Computed values

rubidium graphite (10-10) in P6/mmm, hexagonal, 8.5 Å film by LDA -> γ$_{surf}$ 3.12 J m-2
wurtzite aluminum arsenide (11-20) in P6$_3$mc, hexagonal, 8.0 Å film by PBE -> electron affinity 3.82 eV [measured: AlAs (zincblende, F-43m): electron affinity = 3.5 eV (298 K)]
ordered Zn$_{0.75}$Cd$_{0.25}$Cl$_2$ in R-3m, rhombohedral by GLLB-SC (remark: doubtful) -> hole conductivity effective mass (directional harmonic mean) 1.619 m0
MnZn$_2$Te$_3$ in Cm, monoclinic, I substituting for Te ($\mathrm{I_{Te}}$) (next to 2 Mn and 2 Zn), 1 in 18 by PBE -> substitution energy 0.74 eV
CaCdPb (10-10) in P-62m, hexagonal, 13.3 Å film by PBEsol -> DOS near E$_F$ (about ±0.2 eV) 0.393 states/eV per atom
LiFeN in P63mc, (11-20) surface, 4.4 Å film by PBEsol (remark: doubtful) -> calculated band-gap energy 0.00 eV
zeta-Nb$_4$C$_3$ (11-20), 7.8 Å film by r²SCAN -> γ$_{surf}$ 3.28 J m-2
FeNiS$_4$ in P2/m, monoclinic by MACE-MPA-0 (machine-learned potential) -> cell volume per atom 14.0 Å³ per atom
Sr$_2$ZnTeO$_6$ in Fm-3m, cubic by PBEsol -> formation energy per atom -2.10 eV atom⁻¹
AlBN2 in P3m1, Zn substituting for B, under -1% of biaxial strain in the (0001) plane, 1 in 9 by PBEsol -> calculated width of the largest electronic gap close to E$_F$ 3.840 eV, calculated electronic gap between occupied and empty levels 0.000 eV
In$_3$GaSe$_2$S$_2$ in R3m, rhombohedral, Te substituting for Se ($\mathrm{Te_{Se}}$) (next to 3 In), 1 in 8 by PBE+D3(BJ) -> substitution energy 0.65 eV
PtSSe in P-3m1, trigonal, 2D form, 4 layers by PBE+D3(BJ) -> WF 4.51 eV
In$_3$P$_2$As in P3m1, trigonal, Ge substituting for P ($\mathrm{Ge_{P}}$) (site 1 of 2), 25% Ge by SCAN (remark: doubtful) -> net spin magnetic moment per cell 0.159 μ_B, max. atomic spin moment m$_s$ 0.029 μ_B
ZrSnTe$_4$ in P2/m, monoclinic, neutral Te on the Sn site ($\mathrm{Te_{Sn}}$), 24-atom cell by PBE+D3(BJ) -> DOS near E$_F$ (about ±0.4 eV) 0.481 states/eV per atom
Mo2 S1 Se1 Te2, nanosheet by PBE -> a 3.400 Å, average nearest-neighbor distance 2.548 Å, z$_{max}$ − z$_{min}$ of the atomic positions 3.545 Å, mean bond length at the S site for 3-fold coordination 2.430 Å, mean bond length at the Se site for 3-fold coordination 2.566 Å
SrSi2 in I41/amd, (110) surface, 7.7 Å film by PBE+D3(BJ) (remark: doubtful: it includes the strain energy of another functional's geometry) -> γ$_{surf}$ 0.97 J m-2
Rb2ClI in P4/mmm, (110) surface, 8.8 Å film by PBEsol -> calculated E$_g$ (direct) 3.662 eV
titanium orthosilicate (100) in Cmmm, orthorhombic, 9.4 Å film by PBEsol -> ionization energy 7.48 eV
Li$_2$Mg$_3$As$_2$Se in P4/mmm, tetragonal, Bi substituting for Se ($\mathrm{Bi_{Se}}$), 1 in 4 by PET-OMAD-S (machine-learned potential) -> substitution energy 3.28 eV
gold diantimonide in Pa-3, cubic, neutral Sb vacancy ($\mathrm{V_{Sb}}$), 24-atom cell by PBE -> DOS near E$_F$ (about ±0.4 eV) 0.483 states/eV per atom
Rh in Fm-3m, (110) surface, 8.0 Å film by LDA -> WF 4.86 eV [measured: work function = 4.8 eV ((110) face)]
CrFeCoSi in F-43m, cubic by revPBE (remark: doubtful: it includes the strain energy of another functional's geometry) -> formation energy per atom -0.20 eV atom⁻¹
Sn$_4$GeS$_3$Te$_2$ in R3m, rhombohedral by r²SCAN (remark: doubtful: it includes the strain energy of another functional's geometry) -> formation energy per atom -0.27 eV atom⁻¹
B1 aluminum nitride (110), 4.3 Å film by PBEsol -> average nearest-neighbor distance 1.986 Å, extent of the slab's atomic coordinates along the surface normal 2.799 Å, closest atom–atom distance 1.971 Å
SnSSe in C2/m, sheet, 3 layers by PET-OMat-S+D3(BJ) (machine-learned potential) -> cleaving energy 0.35 J m-2
zirconium carbosulfide MAX phase (11-20) in P6$_3$/mmc, hexagonal, 6.8 Å film by LDA -> calculated band-gap energy 0.00 eV [measured: bulk Zr2CS (211 MAX phase, hexagonal, P63/mmc): band gap = 0 eV (metallic, no gap)]
NbMoSe4 in Pmma by LDA (remark: doubtful) -> DOS near E$_F$ (about ±0.4 eV) 0.494 states/eV per atom
skippenite (Bi$_2$Se$_2$Te) by PET-MAD-S 1.6+D3(BJ) (machine-learned potential) -> cell volume per atom 30.7 Å³ per atom [measured: volume = 29.43 Å³/atom (diffraction)]
CoNiGeSi in Pmc2$_1$, orthorhombic by LDA -> DOS near E$_F$ (about ±0.2 eV) 0.339 states/eV per atom
ruthenium (001) in Fm-3m, cubic, 3.8 Å film by PBE -> DOS near E$_F$ (about ±0.2 eV) 1.908 states/eV per atom
Ti$_2$Ag in I4/mmm, tetragonal, under +2% of biaxial strain in the (001) plane by LDA -> DOS near E$_F$ (about ±0.4 eV) 0.718 states/eV per atom
ZrGeO4 in I41/a, (001) surface, 5.3 Å film by PBEsol -> electron affinity 3.82 eV